Simulation summary

Calculations on hcp Mg in P63/mmc with DFT-r2SCAN yield a lowest Γ-point phonon frequency excluding acoustic modes (imaginary reported as negative) of 134.2 cm^-1, a ρab (phonon-limited, 300 K) of 4.395 uOhm cm, a ρc (phonon-limited, 300 K) of 3.726 uOhm cm, an e-ph coupling constant of 0.230 and an electron mean free path at 300 K of 26.88 nm. In experiments on it, the resistivity is 4.5 μΩ cm (hcp, in the basal plane, 293 K), the resistivity is 3.78 μΩ cm (hcp, single crystal, along c) and the electron–phonon coupling constant is 0.28 (point-contact (transport-like) lambda, free-electron model, point-contact spectroscopy). With DFT-PBE, we obtain for antifluorite sodium sulfide (8 GPa) a calculated E_gap of 3.06 eV. Calculations on C1 N2 Nb1 Ta2 in P-6m2, hexagonal with DFT-r2SCAN yield a lowest Γ-point phonon frequency excluding acoustic modes (imaginary reported as negative) of 118.8 cm^-1, a ρab (phonon-limited, 300 K) of 17.16 uOhm cm, a ρc (phonon-limited, 300 K) of 97.84 uOhm cm, an e-ph coupling constant of 0.341 and an electron mean free path at 300 K of 6.676 nm. With DFT-r2SCAN, we obtain for Ga3 Ta1 in I4/mmm, tetragonal (ε_biax = +2.4% in the (001) plane) a cell volume per atom of 16.1 Å³ per atom. Experimentally, unstrained Ga3 Ta1 (I4/mmm) has a volume of 16.05 Å³/atom (diffraction). Calculations on zinc silicon nitride in P3m1, trigonal (ε_biax = +2% in the (10-10) plane) with DFT-HSE06 yield a calculated direct band gap of 1.811 eV. Calculations on Li1 S2 Y1 in R-3m, rhombohedral (cell parameters taken from LiYSe2) with DFT (LDA) yield a CBM effective mass of 0.52 mₑ. With DFT (LDA), we obtain for Be in P63/mmc (-2.4% uniaxial strain along [0001]) a ρ0 × λ (∥ c) of 22.10 10⁻¹⁶ Ω m². Calculations on Au2S in Pn-3m (at 1 GPa) with PBE+D4 yield a hole conductivity effective mass (directional harmonic mean) of 0.415 mₑ. With DFT-PBEsol, we obtain for diyttrium carbide in R-3m, rhombohedral (ε_biax = +4.5% in the (0001) plane) an out-of-plane strain normal to (0001) of -1.989 %. With DFT-r2SCAN, we obtain for body-centered cubic strontium a calculated E_gap of 0.00 eV. Experiment gives Sr (Fm-3m) a band gap of 0 eV (a metal, no gap). Calculations on wurtzite ZnO in P63mc with r2SCAN+rVV10 yield a calculated direct band gap of 1.182 eV. Measurements on it find a band gap of 3.37 eV (wurtzite). Calculations on hexagonal nickel selenide in P6_3/mmc, hexagonal with DFT-PBE yield a mean density of states in a window of roughly ±0.2 eV centred on EF of 0.657 states/eV per atom and a mean Fermi velocity ⟨vF⟩ of 4.246 10⁵ m/s. Calculations on D022 niobium trialuminide (uniaxial [110] strain of +2%, laterally clamped) with DFT-PBEsol (remark: doubtful) yield a ρ(300 K) of 24.2 uOhm cm. With GW (G0W0@PBE), we obtain for wurtzite boron phosphide in P6_3mc, hexagonal a calculated direct band gap of 3.595 eV. Experimentally, BP (F-43m) has a smallest direct gap of 4.25 eV (film, photo- and electroreflectance). Calculations on wurtzite indium nitride (-0.5% uniaxial strain parallel to [0001]) with GFN1-xTB (tight binding) yield a cell volume per atom of 17.4 Å³ per atom. Measurements on unstrained InN (P63mc) find a volume of 15.39 Å³/atom (diffraction). With DFT-PBEsol, we obtain for tin tungstate in I4_1md, tetragonal (remark: doubtful) a mean density of states in a window of roughly ±0.4 eV centred on EF of 0.433 states/eV per atom. With PBEsol+D3(BJ), we obtain for Al1 B1 P1 Sb1 in P3m1, trigonal a CBM effective mass of 0.26 mₑ. With PET-OMat-S (machine-learned potential), we obtain for Ga3 N1 P2 in Imm2, orthorhombic a cell volume per atom of 17.4 Å³ per atom. Calculations on Al1 C1 W1 Zr1 in P-6m2, hexagonal with DFT-r2SCAN (remark: doubtful: the k-mesh, or the interpolation on it, may be too coarse) yield an e-ph coupling constant of 1.003. With DFT-PBE, we obtain for fcc platinum a cell volume per atom of 15.7 Å³ per atom. Experimentally, it has a volume of 15.09 Å³/atom (diffraction). Calculations on shandite Ni3Sn2S2 (ε_biax = -0.75% in the (0001) plane) with DFT-PBEsol yield a cell volume per atom of 15.6 Å³ per atom. In experiments on unstrained Ni3Sn2S2 (R-3m), the volume is 16.25 Å³/atom (diffraction). Calculations on platinum(II) sulfide in P4_2/mmc, tetragonal (ε_biax = -3% in the (001) plane) with DFT-PBEsol yield a c33 of 364.2 GPa, a c44 of 32.74 GPa, a strain energy per atom of 17.23 meV per atom, a half-trace of the in-plane stress tensor (compression negative) of -4.781 GPa, a Poisson's ratio (Hill) of 0.408 and an aggregate compressional wave velocity VP of 4.408 km/s. With DFT-PBEsol, we obtain for LaSF in P4/nmm (+1.5% biaxial strain in the (001) plane) a cell volume per atom of 18.7 Å³ per atom. Experiment gives unstrained LaSF (P4/nmm) a volume of 18.96 Å³/atom (diffraction). With BLYP, we obtain for Ag3 Br4 Cu1 in Pm-3m, cubic (remark: doubtful: it includes the strain energy of another functional's geometry) an E_form of -0.30 eV per atom.